Crystal  Symmetry  Case  Method  Cell volume per atom [A^3/atom]  expt.
TaNb3As2P2  Cm  -2% biaxial strain in the (001) plane  PET-OMat-S (machine-learned potential)  16.6  -
Hf2Ti5IrSi8  Pm  +3.6% biaxial strain in the (010) plane  PET-OMat-S (machine-learned potential)  15.9  -
Fe2PtPd3Ni2  Amm2  +3.6% uniaxial strain along [010]  PBEsol  13.1  -
TaNbC2  No. 187  P-6m2 ordering, 100% unlike pairs  MACE-MPA-0 (machine-learned potential)  13.1  -
TiNbCl6  No. 225  under 4 GPa pressure  PBE  26.5  -
Cd2HgSeTe2  No. 156  -  PBE  34.0  -
AlN  F-43m  -2% biaxial strain in the (111) plane  PET-OMAD-S (machine-learned potential)  10.2  unstrained AlN (P63mc): volume 10.43 Å³/atom (diffraction)
AgO  No. 131  -  PBE  15.1  AgO (C2/c): volume 13.33 Å³/atom (diffraction)
CdSn2GeO4  No. 8  -  rev-vdW-DF2  15.9  -
PdNiSi2  P4mm  -  PBEsol  12.7  -
La2TiFeO6  No. 123  -  PBE  12.1  -
Zn4Te3S  Cm  -  CHGNet 0.3.0 (machine-learned potential)  27.5  -
Cr7Ru6C8  No. 175  -  PBE  10.5  -
SnGe7Te8  No. 8  -  r2SCAN+rVV10  27.9  -
GeSi3  No. 156  -2.4% (0001) biaxial strain  GFN1-xTB (tight binding)  21.7  -
BaSr2Zr3O9  P4/mmm  -  rigid-ion Morse (force field)  14.5  -